Simulation summary

When Fe2OS (C2/m) is calculated with GGA-PBEsol, the density of states within about 0.4 eV of the Fermi level is 0.506 states/eV per atom and the largest spin moment on one atom is 3.029 μB.

We ran CHGNet 0.3.0 (machine-learned potential) on the strontium hafnium niobium oxide Sr3HfNb2O9 (No. 123) and found that its shear modulus (Hill average) is 52.89 GPa, its Young's modulus (Hill average) is 141.7 GPa, its elastic constant C11 is 275.2 GPa, its elastic constant C12 is 89.32 GPa, its elastic constant C13 is 83.87 GPa and its elastic constant C33 is 259.6 GPa.

When the nickel niobium silicide NiNbSi2 (No. 47) is calculated with LDA (remark: doubtful: it includes the strain energy of another functional's geometry), the energy of formation is -0.42 eV per atom.

We ran r²SCAN on Sn2Si4C3Ge3 (Cm) and found that its volume is 17.1 Å³ per atom.

We ran PBE0@PBE on the silver gold sulfide AgAuS (No. 63) (under biaxial strain of +1.5% in the (001) plane, other dimensions fixed) and found that its computed band gap is 1.99 eV.

We ran PET-MAD-S 1.6 (machine-learned potential) on the magnesium cadmium mercury telluride MgCd2HgTe4 (No. 38) and found that its volume is 34.9 Å³ per atom.

We ran PBE+D3(BJ) on high quartz (SiO2) ((0001) in-plane biaxial strain of +1%) and found that its energy relative to the unstrained cell is 1.066 meV/atom and its mean in-plane stress, positive in tension is 1.240 GPa.

When Ca3PF3 (Pm-3m) is calculated with HSE06@PBE, the computed band gap is 3.43 eV.

When ordered Mg0.25Zn0.75O (No. 26) (Pmc21 ordering, 42% unlike pairs) is calculated with GGA-PBE, the energy relative to the Pmn21 order is -2.056 meV/atom.

We ran vdW-DF-cx on Mg2SnSiO6 (No. 8) (remark: doubtful: it includes the strain energy of another functional's geometry) and found that its energy of formation is -2.36 eV per atom.

Measurements on LiFePO4 (orthorhombic olivine, Pnma) find a saturation moment per atom of 0.6286 μB (single crystal, in a saturating field, 5 K, pulsed-field magnetization). When LiFePO4 (No. 82) (ferromagnetic (001) sheets with alternating magnetization) is calculated with GGA-PBEsol, the net moment is 0.00 μB per atom.

Experimentally, unstrained Zr0.5Ti0.5O2 (orthorhombic, Pbcn) has a density of 5.15 g/cm³ (theoretical density from unit cell). When ordered Zr0.5Ti0.5O2 (No. 119) (+3% strain applied along the [001] axis) is calculated with GGA-PBE, the lattice constant a is 3.882 Å, the lattice constant c is 10.57 Å, the density is 4.235 g/cm³, the mean distance to the nearest neighbour is 2.005 Å, the shortest distance from Ti to its first shell of neighbours is 1.986 Å and the longest distance from Ti to its first shell of neighbours is 2.015 Å.

When La2ScAlO6 (P4/mmm) is calculated with GGA-PBEsol, the mean electron mass is 0.55 electron masses.

When zincblende AlP (in the GaP lattice) is calculated with PBE+SOC, the hole mass (harmonic mean over directions) is 0.347 m_e.

We ran GGA-PBEsol on the rubidium iron chloride RbFeCl3 (No. 194) ((0001) in-plane biaxial strain of -1%) and found that its volume is 23.8 Å³ per atom.

We ran LDA on an ultrathin sheet of WTeSe (biaxial in-plane strain ε = +1.5%) and found that its electron affinity is 3.82 eV.

When the scandium yttrium aluminum nitride Sc2Y2AlN5 (No. 160) is calculated with GGA-PBE, the volume is 12.2 Å³ per atom.

When SiGe2P4 (No. 11) is calculated with PET-OMAD-S (machine-learned potential) (remark: without LO-TO splitting), the top optical phonon is 493 cm⁻¹.

When the barium lead fluoride BaPbF4 (No. 166) is calculated with GGA-PBE (remark: doubtful), the hole mass (harmonic mean over directions) is 7.326 m_e.

We ran GGA-PBE on hexagonal NiSe (No. 194) and found that its density of states within about 0.4 eV of the Fermi level is 0.679 states/eV per atom.

We ran SCAN on Pb3Si3CGe5 (No. 156) and found that its computed band gap is 0.00 eV.

When Cu2GaAlSe4 (I-4) (-1.5% uniaxial strain along [001]) is calculated with GGA-PBE, the mean electron mass is 0.07 electron masses.

We ran GFN1-xTB (tight binding) on ordered AlP0.2As0.8 (No. 160) and found that its volume is 21.6 Å³ per atom.

We ran PET-OMat-S (machine-learned potential) on the tantalum tin sulfide TaSnS8 (No. 89) and found that its lowest optical phonon at the zone centre (negative if imaginary) is 45.53 cm⁻¹.

When CuAuSn8 intermetallic (No. 21) is calculated with MACE-MPA-0 (machine-learned potential), the energy of formation is -0.02 eV per atom.

When WN (P63mc) (-2.4% biaxial strain in the (0001) plane) is calculated with LDA, the density of states within about 0.2 eV of the Fermi level is 0.619 states/eV per atom and the mean Fermi velocity is 4.282 10⁵ m/s.

When an ultrathin sheet of FeSbSe4 is calculated with GGA-PBEsol (remark: not the ground state), the work function is 5.10 eV.

When the mercury zinc selenide HgZn5Se6 (No. 6) is calculated with PBEsol+D3(BJ), the computed smallest direct gap is 0.564 eV.

Experiment gives unstrained Te (P3121) a hole mass of 0.19 m_e. When trigonal Te ((0001) in-plane biaxial strain of +1%) is calculated with GGA-PBE (remark: doubtful: the gap is so narrow that the bands may be inverted), the hole mass (harmonic mean over directions) is 0.125 m_e.

When AuCuSn2 intermetallic (No. 164) (+0.75% strain applied along the [1-100] axis) is calculated with LDA (remark: doubtful: the k-mesh, or the interpolation on it, may be too coarse), the density of states within about 0.2 eV of the Fermi level is 0.342 states/eV per atom and the mean Fermi velocity is 10.92 10⁵ m/s.

We ran BLYP on ordered Zr0.4Ti0.6N (No. 166) (pressure: 4.5 GPa) and found that its computed band gap is 0.00 eV.

In experiments on Sr2NCl (R-3m), the volume is 22.81 Å³/atom (diffraction). When Sr2NCl (No. 166) is calculated with PET-MAD-S 1.6 (machine-learned potential), the volume is 23.2 Å³ per atom.